Calculated properties

## Pt₂FeMn (I-4m2, No. 119)
LDA (VWN) results
density of states within about 0.2 eV of the Fermi level: 0.801 states/eV per atom
mean Fermi velocity: 2.912 10⁵ m/s
spin polarisation near the Fermi level: 56.54 %
largest spin moment on one atom: 3.372 μB

## Nb₂HfN₃ (I4/mmm, No. 139)
r2SCAN+SOC results
density of states within about 0.2 eV of the Fermi level: 0.313 states/eV per atom

## ordered W₀.₅Mo₀.₅ (R-3m, No. 166)
WC results
density of states within about 0.2 eV of the Fermi level: 0.761 states/eV per atom
mean Fermi velocity: 6.848 10⁵ m/s

## B2 ZnCu
AM05 results
density of states within about 0.2 eV of the Fermi level: 0.243 states/eV per atom
mean Fermi velocity: 13.53 10⁵ m/s

## Al₂Ru₄NbTi (R-3m, No. 166), biaxially strained by +1% in the (0001) plane
DFT (LDA) results
density of states within about 0.2 eV of the Fermi level: 0.556 states/eV per atom

## CsCl-type CoHf, lattice parameters set to HfRu values
DFT-PBE results
density of states within about 0.2 eV of the Fermi level: 0.489 states/eV per atom
mean Fermi velocity: 4.931 10⁵ m/s
spin polarisation near the Fermi level: 62.93 %
largest spin moment on one atom: 1.288 μB

## rutile VO2 (P42/mnm), +2% uniaxial strain along [001]
DFT-PBEsol results
density of states within about 0.2 eV of the Fermi level: 0.519 states/eV per atom
spin polarisation near the Fermi level: 96.00 %
largest spin moment on one atom: 1.016 μB
energy relative to the unstrained cell: 4.148 meV/atom
uniaxial stress, positive in tension: 6.865 GPa

## IrAl2 (P4/mmm), +3% biaxial strain in the (001) plane
DFT-r2SCAN results
density of states within about 0.2 eV of the Fermi level: 0.279 states/eV per atom
mean Fermi velocity: 9.186 10⁵ m/s

## W (wolfram), ε_biax = +2% in the (001) plane, all other strains zero
DFT-PBEsol results
density of states within about 0.2 eV of the Fermi level: 0.460 states/eV per atom
mean Fermi velocity: 7.824 10⁵ m/s
mean in-plane stress, positive in tension: 13.63 GPa

## NiIrGe₂ (Pmn2₁, No. 31), ε_biax = +3% in the (001) plane, all other strains zero
DFT-PBE results
remark: doubtful
density of states within about 0.2 eV of the Fermi level: 0.247 states/eV per atom

## ordered Si₀.₅Ge₀.₅ (P6₃/mmc, No. 194)
DFT-r2SCAN results
density of states within about 0.2 eV of the Fermi level: 0.322 states/eV per atom
mean Fermi velocity: 12.19 10⁵ m/s
energy relative to the wurtzite structure: 436.4 meV/atom

## hexagonal close-packed aluminium, hcp (A3) input geometry
DFT-PBEsol results
density of states within about 0.2 eV of the Fermi level: 0.425 states/eV per atom
shear modulus (Hill average): 22.60 GPa
Young's modulus (Hill average): 61.93 GPa
energy relative to the fcc structure: 32.69 meV/atom
lab value: Al (Fm-3m): Young's modulus = 70 GPa (thin rod); Al (fcc, Fm-3m): shear modulus = 26 GPa

## beta-zirconium (Im-3m, No. 229), P = 1 GPa
DFT-PBEsol results
density of states within about 0.2 eV of the Fermi level: 1.800 states/eV per atom
mean Fermi velocity: 4.034 10⁵ m/s

## AuNiMn₂As₂ (R3m, No. 160), lattice parameters set to Mn₂NiAuSb₂ values
LAK results
density of states within about 0.2 eV of the Fermi level: 0.270 states/eV per atom
spin polarisation near the Fermi level: 60.68 %
largest spin moment on one atom: 4.324 μB

## Ni₄CeGe (Cmmm, No. 65)
rSCAN results
remark: doubtful
density of states within about 0.2 eV of the Fermi level: 1.055 states/eV per atom

## ordered CoPdGe₀.₅Si₁.₅ (Pm, No. 6)
RPBE results
density of states within about 0.2 eV of the Fermi level: 0.349 states/eV per atom

## rock-salt zirconium(IV) carbide
DFT-PBE results
density of states within about 0.2 eV of the Fermi level: 0.153 states/eV per atom
mean Fermi velocity: 5.581 10⁵ m/s
shear modulus (Hill average): 162.8 GPa
Young's modulus (Hill average): 392.8 GPa
elastic constant C11: 461.4 GPa
elastic constant C12: 103.8 GPa
lab value: shear modulus = 173 GPa (face-centred cubic), Young's modulus = 400 GPa (ceramic, typical value), C11 = 472 GPa (cubic, single crystal, 298 K), C12 = 100 GPa (roughly, at room temperature, from phonon dispersion curves)

## WSnS₃Se (P3m1, No. 156)
DFT-PBEsol results
density of states within about 0.2 eV of the Fermi level: 0.258 states/eV per atom

## PrZn5 (P6/mmm)
DFT-PBEsol results
remark: doubtful
density of states within about 0.2 eV of the Fermi level: 1.758 states/eV per atom

## ordered BaSnSe₁.₅Te₁.₅ (Cm, No. 8)
DFT-PBEsol results
density of states within about 0.2 eV of the Fermi level: 0.177 states/eV per atom

## Co₂RhW (P4/mmm, No. 123), lattice parameters set to TaRhCo₂ values
DFT-PBE results
density of states within about 0.2 eV of the Fermi level: 0.611 states/eV per atom
mean Fermi velocity: 2.895 10⁵ m/s
spin polarisation near the Fermi level: -21.62 %
largest spin moment on one atom: 0.464 μB
Drude plasma energy (mean over directions): 3.828 eV
Drude plasma energy (in the basal plane): 3.721 eV

## purple plague (gold dialuminide), P = 6 GPa
DFT (LDA) results
density of states within about 0.2 eV of the Fermi level: 0.295 states/eV per atom
mean Fermi velocity: 10.93 10⁵ m/s

## SnTa₃S₈, 2D slab
DFT-r2SCAN results
remark: doubtful
density of states within about 0.2 eV of the Fermi level: 0.451 states/eV per atom

## body-centered cubic palladium
SCAN results
density of states within about 0.2 eV of the Fermi level: 1.206 states/eV per atom
mean Fermi velocity: 5.059 10⁵ m/s
energy relative to the fcc structure: 42.58 meV/atom

## CdPbAsCl (P3m1), at 1.5 GPa
rev-vdW-DF2 results
density of states within about 0.2 eV of the Fermi level: 0.215 states/eV per atom

## Al₃CuLa (I4mm, No. 107)
DFT-r2SCAN results
density of states within about 0.2 eV of the Fermi level: 0.266 states/eV per atom

## VWMoSi6 (Fmm2)
WC results
density of states within about 0.2 eV of the Fermi level: 0.332 states/eV per atom

## elemental bismuth-IV (Cmce, No. 64), biaxially strained by -1.5% in the (100) plane
DFT-PBEsol results
density of states within about 0.2 eV of the Fermi level: 0.539 states/eV per atom
mean in-plane stress, positive in tension: -1.295 GPa

## fcc elemental iron
DFT-PBE results
remark: not the ground state; doubtful
density of states within about 0.2 eV of the Fermi level: 1.569 states/eV per atom

## PdCo₂Si₆ (P-3m1, No. 164), lattice parameters set to Co₂NiSi₆ values
MS2 results
density of states within about 0.2 eV of the Fermi level: 0.210 states/eV per atom

## B1 iron monoxide, biaxially strained by +2% in the (001) plane
DFT-r2SCAN results
density of states within about 0.2 eV of the Fermi level: 0.562 states/eV per atom
mean Fermi velocity: 3.417 10⁵ m/s
spin polarisation near the Fermi level: -100 %
largest spin moment on one atom: 3.666 μB
lab value: FeO (Fm-3m): ordered moment = 4.03 μB (for Fe, for the composition Fe₀.₉₉O, at 8 K, by neutron diffraction, on a powder)

## Te (tellurium) (Pm-3m, No. 221), biaxially strained by +1.5% in the (110) plane
MS2 results
density of states within about 0.2 eV of the Fermi level: 0.559 states/eV per atom
energy relative to the unstrained cell: 2.298 meV/atom
mean in-plane stress, positive in tension: 0.597 GPa